Simulation summary

Within PBEsol, Sc₄ZrTaCo₆ (I4/mmm, No. 139) is found to have an atomic volume of 15 A^3/atom.
In the lab, C4O2S4 (P21/c) shows a volume of 17.27 Å³/atom (293 K, diffraction). C₄O₂S₄ (P2₁/c, No. 14) was studied in HSE06+D3, where its atomic volume equals 18 A^3/atom.
Cd2Hg4Se3Te3 (P3m1) was studied in LDA, where its atomic volume equals 31 A^3/atom.
Within SevenNet-l3i5 (machine-learned potential), V6CuTeSe (P-6) (remark: doubtful: it relaxed to a cell whose proportions differ from the given one's by over 8%) is found to have an atomic volume of 15 A^3/atom.
RbAgSiF6 (P312) was studied in HSE06, where its atomic volume equals 18 A^3/atom.
Experimentally, V3Ir (Pm-3n) has a volume of 13.70 Å³/atom (diffraction). A15 V₃Ir was studied in rVV10, where its atomic volume equals 14 A^3/atom.
Within rev-vdW-DF2, Ca₅Se₂I₆ (C2/m, No. 12) is found to have an atomic volume of 37 A^3/atom.
Within PBEsol, Ca5Ag4Al (P4/mmm) is found to have an atomic volume of 24 A^3/atom.
Mg₂ZrCu (I4/mmm, No. 139) was studied in PET-OMat-S (machine-learned potential), where its atomic volume equals 19 A^3/atom.
When unstrained V3Si (Pm-3n) is measured, the volume is 13.30 Å³/atom (diffraction). A15 V3Si (Pm-3n) (-1.5% uniaxial strain along [111]) was studied in PET-OMAD-S (machine-learned potential), where its atomic volume equals 12 A^3/atom.
Pb₄STe₃ (R-3m, No. 166) (ε_biax = -3% in the (0001) plane) was studied in PET-MAD-S 1.6 (machine-learned potential), where its atomic volume equals 32 A^3/atom.
Within SevenNet-l3i5 (machine-learned potential), TaTiPt10 (C2/m) is found to have an atomic volume of 16 A^3/atom.
NiPd₂Sn₄ (Cm, No. 8) (ε_biax = -1.5% in the (010) plane) was studied in r2SCAN, where its atomic volume equals 19 A^3/atom.
CdSrSc₄O₈ (P-31m, No. 162) was studied in r2SCAN, where its atomic volume equals 16 A^3/atom.
Within PBEsol, MgLaLuO4 (Aem2) (at 4 GPa) is found to have an atomic volume of 12 A^3/atom.
Within PBEsol, Bi2O2S (Pnnm) (at 3 GPa) is found to have an atomic volume of 17 A^3/atom.
Mo5WRu4 (P4/mmm) was studied in r2SCAN, where its atomic volume equals 15 A^3/atom.
In₅GaAlP₇ (R3m, No. 160) (ε_biax = +2.4% in the (0001) plane) was studied in PET-OMat-S (machine-learned potential), where its atomic volume equals 26 A^3/atom.
Within PBEsol, AgMnS₂ (P6₃/mmc, No. 194) is found to have an atomic volume of 17 A^3/atom.
Within r2SCAN, Ga₄NAs₃ (Cm, No. 8) (at a pressure of 2.5 GPa) is found to have an atomic volume of 19 A^3/atom.
Ga2TeS (R3m) (-2% uniaxial strain along [1-100]) was studied in PBEsol+D3, where its atomic volume equals 25 A^3/atom.
Within r2SCAN, PbHg₄S₅ (I4/mmm, No. 139) (at a pressure of 1 GPa) is found to have an atomic volume of 22 A^3/atom.
Y6MoO12 (R-3) was studied in r2SCAN, where its atomic volume equals 13 A^3/atom.
IrNi₅CuPd (Immm, No. 71) was studied in MACE-MPA-0 (machine-learned potential), where its atomic volume equals 12 A^3/atom.
Cs2Rb2KCuSb2 (R-3m) was studied in MACE-MPA-0 (machine-learned potential), where its atomic volume equals 42 A^3/atom.
Within vdW-DF-cx, LiICl₂ (P6₃/mmc, No. 194) (at a pressure of 2 GPa) is found to have an atomic volume of 24 A^3/atom.
MoNi5 (P-62m) (at 15 GPa) was studied in SevenNet-l3i5 (machine-learned potential), where its atomic volume equals 11 A^3/atom.
Within MACE-MPA-0 (machine-learned potential), NbRh₅ (Cmmm, No. 65) (ε_biax = -0.8% in the (010) plane) is found to have an atomic volume of 15 A^3/atom.
Ni5Cu7 (P3m1) was studied in EAM (force field), where its atomic volume equals 12 A^3/atom.
Within rigid-ion Morse (force field), Sr₂ZrTiO₆ (C2/m, No. 12) is found to have an atomic volume of 13 A^3/atom.
PbGeTeO₆ (P-6c2, No. 188) was studied in SevenNet-l3i5 (machine-learned potential), where its atomic volume equals 14 A^3/atom.
Within PBEsol, V2W3O12 (Pbcn) is found to have an atomic volume of 17 A^3/atom.